DFT results

Within hybrid DFT (HSE06), hcp scandium (space group P63/mmc) is found to have a calculated band-gap energy of 0.0 eV. As measured, Sc (P63/mmc) has a band gap of 0 eV (a metal, no gap). Within BEEF-vdW, rhombohedral Ga5N2As2Sb (space group R3m) (+2% biaxial strain in the (0001) plane) is found to have a calculated band-gap energy of 0.0 eV. trigonal LiScTe2 (space group P-3m1) was studied in TASK, where its calculated band-gap energy equals 1.3 eV. Within hybrid DFT (HSE06), orthorhombic YO2 (space group Amm2) is found to have a calculated band-gap energy of 4.4 eV. Within B1WC, monoclinic Cd2Sn2S3Se (space group Cm) (on the lattice of Sn2Pb2S3Se) is found to have a calculated band-gap energy of 1.1 eV. Within hybrid DFT (HSE06), cubic Zr6PdIn (space group Pm-3) is found to have a calculated band-gap energy of 0.0 eV. Within DFT (PBEsol), cubic RbRaF6 (space group Pm-3) (+2% uniaxial strain along [001]) is found to have a calculated band-gap energy of 0.0 eV. Sc2MgO4 (space group R3m) was studied in DD-PBE0, where its calculated band-gap energy equals 5.5 eV. MgAl2Si2 (space group P-3m1) was studied in AM05, where its calculated band-gap energy equals 0.0 eV. Within hybrid DFT (HSE06), monoclinic Cs2KRbAu2P2 (space group Pm) is found to have a calculated band-gap energy of 1.4 eV. Within HSE06+D3(BJ), Mo3S2SeTe3 (space group Cm) (at 6 GPa) is found to have a calculated band-gap energy of 0.8 eV. Within DFT (PBEsol), orthorhombic Sc2HfTe4 (space group Cmmm) (+1% biaxial strain in the (001) plane) is found to have a calculated band-gap energy of 0.0 eV. Within MS2, In5GaP4Sb2 (space group C222) (-0.5% uniaxial strain along [010]) is found to have a calculated band-gap energy of 0.3 eV. Cu2HgTiSSe3 (space group Cm) was studied in HISS+SOC, where its calculated band-gap energy equals 1.4 eV. Within HSEsol, tetragonal MgScNO (space group P4/mmm) (at 10 GPa) is found to have a calculated band-gap energy of 1.8 eV. Within SCAN+rVV10, orthorhombic HgZn2S2Se (space group Imm2) is found to have a calculated band-gap energy of 0.9 eV.